At the rev-vdW-DF2 level, PbCl2-type SnCl₂ (+3% biaxial strain in the (100) plane) shows a lattice constant a of 7.521 Å, a lattice constant b of 4.514 Å, a lattice constant c of 9.463 Å, a density of 3.920 g/cm³, a mean distance to the nearest neighbour of 2.734 Å and a shortest distance from Sn to its first shell of neighbours of 2.688 Å. Experiment gives SnCl2 (Pnma) a = 7.793, b = 4.43, c = 9.207 Å (diffraction, on the paper's own axes). Experiment gives unstrained SnCl2 (Pnma) a density of 3.95 g/cm³ (given as specific gravity).